{"compound": "TiTaMo6", "space_group": "No. 123", "system": "ε = +3% along [100], all other strain components zero", "method": "EAM (force field)", "strain energy [meV atom⁻¹]": 15.83, "uniaxial stress (tension positive) [GPa]": 10.33}
{"compound": "ordered Zr0.25Hf0.75Si", "space_group": "No. 36", "system": "Cmc21 ordering, 40% unlike pairs", "method": "GGA-PBEsol", "volume per atom [A^3/atom]": 16.8}
{"compound": "La3Ti2N3O4", "space_group": "No. 119", "method": "GGA-PBEsol", "hole effective mass (harmonic mean over directions) [m_0]": 0.566}
{"compound": "CsCl-type MnPd", "method": "GGA-PBEsol", "volume per atom [A^3/atom]": 14.2, "experiment": "volume 15.63 Å³/atom (diffraction)"}
{"compound": "ordered Ba0.5Sr0.5ZrO3", "space_group": "No. 38", "method": "r²SCAN", "remark": "doubtful", "hole effective mass (harmonic mean over directions) [m_0]": 1.302}
{"compound": "ordered AlP0.25As0.5Sb0.25", "space_group": "No. 38", "method": "SevenNet-l3i5+D3(BJ) (machine-learned potential)", "formation enthalpy [eV atom⁻¹]": -0.34}
{"compound": "Ti4MoN5", "space_group": "C2/m", "system": "-3% biaxial strain in the (001) plane", "method": "PET-OMAD-S (machine-learned potential)", "strain energy [meV atom⁻¹]": 26.35, "average in-plane stress (tensile positive) [GPa]": -15.77}
{"compound": "BePdF6", "space_group": "R-3", "method": "HSE06@PBE", "calculated minimum direct energy gap [eV]": 3.627}
{"compound": "Co3Ni2Si10", "space_group": "No. 12", "system": "-1% [001] uniaxial strain", "method": "GGA-PBEsol", "average DOS within approximately ±0.4 eV of the Fermi level [states/eV per atom]": 0.210, "strain energy [meV atom⁻¹]": 1.195, "uniaxial stress (tension positive) [GPa]": -2.985}
{"compound": "ordered W0.5Mo0.5Se2", "space_group": "No. 187", "system": "(0001) in-plane biaxial strain of -0.8%", "method": "GFN1-xTB (tight binding)", "average electron effective mass [m_0]": 0.74}
{"compound": "corundum (alumina)", "system": "(0001) in-plane biaxial strain of -1.2%", "method": "LDA", "volume per atom [A^3/atom]": 8.3, "experiment": "unstrained Al2O3 (R-3c): volume 8.50 Å³/atom (diffraction)"}
{"compound": "Ga3AlAs4", "space_group": "R3m", "system": "+3% uniaxial strain along [1-100]", "method": "GGA-PBEsol", "volume per atom [A^3/atom]": 23.1}